| crystal | symmetry | system | method | remark | result | experiment |
|---|---|---|---|---|---|---|
| cubic CdTe | - | - | GGA-PBE | without LO-TO splitting | highest optical phonon frequency at Γ 131 cm-1 | highest zone-centre phonon = 141 cm⁻¹ (Raman scattering) |
| Er1 In1 Li2 | #225 | - | GGA-PBE | - | spin polarization ratio near the Fermi energy -78.04 %; highest spin magnetic moment among all atomic sites 2.479 μ_B | - |
| B1 In1 N2 | #156 | - | GGA-PBEsol | doubtful | ε(0) 24.4 | - |
| Si1 Sn1 | #156 | - | LDA | - | bulk modulus B 64 GPa | - |
| hexagonal CrTe | - | - | GGA-PBE | not the ground state | net magnetization 0.00 Bohr magnetons per atom | saturation moment per atom = 1.2 μB (extrapolated to 0 K) |
| Cr1 Nb1 O10 Se2 | #75 | on the lattice of CrNbS2O10 | GGA-PBE | - | net magnetization 0.14 Bohr magnetons per atom | - |
| Ga1 N3 Sc2 | #71 | +3.6% uniaxial strain along [100] | GW (G0W0 from PBE) | - | calculated direct band gap 2.729 eV | - |
| O7 Sc1 Si2 Y1 | #5 | +3.6% biaxial strain in the (001) plane | r²SCAN | - | energy relative to the unstrained structure 21.80 meV/atom; direction-averaged in-plane stress σip (positive for tension) 7.800 GPa | - |
| ZrSi | Fm-3m | - | GGA-PBE | - | ΔEf -0.70 eV/atom | ZrSi (phase not stated): formation enthalpy = -154.81 kJ/mol (298 K) |
| Ag3 I4 Na1 | #215 | -1.5% biaxial strain in the (001) plane | GGA-PBEsol | - | calculated direct band gap 1.664 eV | - |
| Fe1 Ni3 Zr2 | #166 | - | PET-OMat-S (machine-learned potential) | - | mean atomic volume 14.1 Å^3/atom | - |
| Cd2SSe | P3m1 | - | GGA-PBEsol | - | calculated band gap 0.66 eV | - |
| InSbSe2Te | R3m | on the lattice of BiSbSe2Te | PET-OMat-S+D3(BJ) (machine-learned potential) | without LO-TO splitting | highest optical phonon frequency at Γ 180 cm-1 | - |
| MoReS2Se2 | Pm | -1.2% biaxial strain in the (001) plane | PBE+D3(BJ) | - | lattice parameter a 5.551 Å; cell length b 3.109 Å; unit-cell parameter c 12.63 Å; mass density 7.684 g cm⁻³; mean NN distance 2.428 Å; minimum distance from Se to its nearest neighbors 2.505 Å | - |
| rhombohedral double perovskite Ba₂BiSbO₆ | - | - | r²SCAN | - | mean atomic volume 15.7 Å^3/atom | volume = 15.66 Å³/atom (diffraction) |
| AuSbS2 | P4mm | - | revPBE+D3(BJ) | - | mean density of states in a window of roughly ±0.2 eV centred on EF 0.227 states/eV per atom; average Fermi velocity 10.62 10⁵ m/s | - |
| As1 Ga2 P1 | #156 | - | GW (G0W0 from PBE) | - | calculated direct band gap 1.397 eV | GaP0.5As0.5 (alloy, F-43m): smallest direct gap = 2.04 eV (polycrystal, 1e+17 carriers per cm³, 300 K, electroreflectance) |
| tetragonal GeO₂ | - | +1% biaxial strain in the (001) plane | GGA-PBE | - | calculated band gap 1.14 eV | unstrained GeO2 (rutile, P42/mnm): band gap = 4.68 eV (10 K, optical absorption) |
| Li1 Na1 O6 Ta2 | #65 | - | MACE-MPA-0 (machine-learned potential) | - | mean atomic volume 12.0 Å^3/atom | - |
| Co2 Fe3 Ni7 | #38 | +1% uniaxial strain along [001] | GGA-PBEsol | - | net magnetization 1.30 Bohr magnetons per atom | - |
| Al1 Ga1 In2 P4 | #25 | - | GGA-PBEsol | - | mean atomic volume 22.7 Å^3/atom | - |
| Cr1 In1 O3 | #33 | - | GGA-PBE | - | hole eff. mass (directional harmonic avg.) 2.522 mₑ; highest spin magnetic moment among all atomic sites 2.813 μ_B | Cr1 In1 O3 (Pnma): ordered moment = 2.5 μB (for Cr, at 1.5 K, by neutron diffraction, on a polycrystal) |
| Co1 Ni2 Ru1 | #9 | -1.2% uniaxial strain along [100] | SevenNet-l3i5 (machine-learned potential) | - | energy relative to the unstrained structure 1.333 meV/atom; axial stress under uniaxial loading (tensile positive) -3.143 GPa | - |
| Hg1 I4 Pb1 | #166 | - | PBE+rVV10L | - | ΔEf -0.67 eV/atom | - |